Q: What does PET-OMat-S (machine-learned potential) give for Tl2LiInCl6 (space group P4/mmm)?
A: The bulk modulus is 20 GPa.

Task: estimate the MACE-MPA-0 (machine-learned potential) result for ordered Ta0.5Nb0.5N (space group P3m1).
Answer: bulk modulus 227 GPa

Q: What does PET-OMAD-S (machine-learned potential) give for Ba2HgH6 (space group I4/mmm)?
A: The bulk modulus is 34 GPa.

Task: estimate the PET-OMat-S (machine-learned potential) result for TiTaRu2Si4 (space group P2/m).
Answer: bulk modulus 174 GPa

Task: estimate the rigid-ion Morse (force field) result for ilmenite-type ZnSiO3.
Answer: bulk modulus 199 GPa
Experimentally, it has a bulk modulus of 216 GPa (powder, static compression to 12 GPa).

Q: What does PBE+D3(BJ) give for MgCaCl4 (space group P2/m)?
A: The bulk modulus is 21 GPa.

Q: What does PET-OMAD-S (machine-learned potential) give for Ga3Ag3TaY (space group P-4m2)?
A: The bulk modulus is 99 GPa.

Q: What does PBE+U give for TiSiO4 (space group F-43m)?
A: The bulk modulus is 106 GPa.

Task: estimate the PBE+D3(BJ) result for Se (space group Pm-3m) (started as R-3m).
Answer: bulk modulus 79 GPa
Measurements on Se (P3121) find a bulk modulus of 7.9 GPa (298 K, isothermal, crystalline).

Task: estimate the SevenNet-l3i5 (machine-learned potential) result for HfZrGe2O8 (space group Cm).
Answer: bulk modulus 163 GPa

Q: What does MACE-MPA-0 (machine-learned potential) give for MoVB4 (space group Pmmm)?
A: The bulk modulus is 330 GPa.

Task: estimate the SevenNet-l3i5 (machine-learned potential) result for Zr4CoPt3Si4 (space group Pm).
Answer: bulk modulus 178 GPa